Computed values

TiCoNiAl (P4mm)
functional: r²SCAN
remark: doubtful: it includes the strain energy of another functional's geometry
ΔE_f: -0.54 eV per atom

trigonal VMoSSeTe₂ (P3m1), under 1 GPa
functional: LDA
electronic DOS in a window of about ±0.4 eV centered on the Fermi energy: 0.385 states/eV per atom
spin polarisation near the Fermi level: -19.56 %
highest spin magnetic moment among all atomic sites: 0.691 μ_B

V₂O₅, atomically thin sheet
functional: PBEsol+U
calculated minimum direct band gap: 2.248 eV

hexagonal Ti₃Pb (P6₃/mmc), +3.6% equibiaxial strain in (0001)
functional: r²SCAN
lattice parameter a: 6.170 angstrom
unit-cell parameter c: 4.680 angstrom
density: 7.550 g/cm³
average nearest-neighbor distance ⟨d_NN⟩: 2.917 angstrom
d_min(Ti–first shell): 2.893 angstrom
d_max from Ti to its first coordination shell: 3.223 angstrom

trigonal ZnS (P3m1), -1.2% equibiaxial strain in (0001)
functional: r²SCAN
lattice parameter a: 3.763 angstrom
unit-cell parameter c: 25.08 angstrom
density: 4.208 g/cm³
average nearest-neighbor distance ⟨d_NN⟩: 2.318 angstrom
d_min(S–first shell): 2.318 angstrom
d_max from S to its first coordination shell: 2.329 angstrom
measured: unstrained ZnS (wurtzite, P63mc): density = 4.102 g/cm³

Na2MgSe2 (Ibam)
functional: PBEsol
Debye temperature Θ_D from the average sound velocity: 211.7 K

tetragonal GaAl₂P₃ (I4̄m2)
functional: LDA
V/N: 19.9 Å³/atom

tetragonal Sc₃Ta₃Cd₂ (P4̄m2)
functional: PET-OMat-S (machine-learned potential)
incompressibility: 94 GPa

rhombohedral LuGa₂AlO₆ (R3)
functional: WC
CBM effective mass: 0.31 m0

YLuO3 (R-3c)
functional: PBEsol
ΔE_f: -3.59 eV per atom

monoclinic CoNi (P2/m)
functional: PET-OMat-S (machine-learned potential)
ΔE_f: 0.00 eV per atom

orthorhombic CrNbO₄ (Cmmm), +2.25% uniaxial strain parallel to [010]
functional: WC
calculated bandgap: 0.00 eV
measured: unstrained CrNbO4 (alloy, P42/mnm): band gap = 2.39 eV (UV-vis diffuse reflectance)

trigonal TaVN₂ (P3m1)
functional: CHGNet 0.3.0 (machine-learned potential)
V/N: 12.0 Å³/atom

hexagonal InB₅N₆ (P6̄m2)
functional: PBE+D3(BJ)
remark: doubtful
electronic DOS in a window of about ±0.4 eV centered on the Fermi energy: 0.077 states/eV per atom

tetragonal Pd₃Bi₂AlBr₂ (I4̄m2)
functional: vdW-DF-cx
electronic DOS in a window of about ±0.2 eV centered on the Fermi energy: 0.319 states/eV per atom

fcc Ni
functional: LDA
magnetic moment: 0.58 μB per atom
measured: saturation moment per atom = 0.6 μB (fcc)

ilmenite CdSnO₃ (R3̄), +3% strain along [0001], no Poisson relaxation
functional: LDA
average nearest-neighbor distance ⟨d_NN⟩: 2.091 angstrom
d_min(Sn–first shell): 2.057 angstrom
d_max from Sn to its first coordination shell: 2.114 angstrom

cubic ZrGe (Fm3̄m)
functional: PBE
V/N: 20.7 Å³/atom

Ga2BAl3N6 (P31m), +2% biaxial strain in the (0001) plane
functional: LDA
CBM effective mass: 0.29 m0

cubic BaCu₃Ru₄O₁₂ (Im3̄)
functional: SevenNet-l3i5 (machine-learned potential)
minimum optical phonon frequency ω_min at the Γ point (imaginary modes negative): 100.3 cm^-1

GeSi2O6 (C222)
functional: PBE
ΔE_f: -2.28 eV per atom

monoclinic Cd₂Hg₃Se₂Te₃ (Cm)
functional: r²SCAN
lattice parameter a: 15.03 angstrom
b lattice parameter: 4.539 angstrom
unit-cell parameter c: 11.08 angstrom
density: 6.921 g/cm³
average nearest-neighbor distance ⟨d_NN⟩: 2.722 angstrom
interaxial angle β in the conventional cell: 119.8 deg

trigonal MgHg₃Se₂Te₂ (P3m1)
functional: PBEsol
density: 6.893 g/cm³
average nearest-neighbor distance ⟨d_NN⟩: 2.709 angstrom
lattice parameter a: 4.457 angstrom
unit-cell parameter c: 29.10 angstrom
average nearest-neighbor distance at the 4-coordinate Hg site: 2.734 angstrom

Sr3HfTi2O9 (P4/mmm), +1% biaxial strain in the (100) plane
functional: HSE06
calculated bandgap: 3.13 eV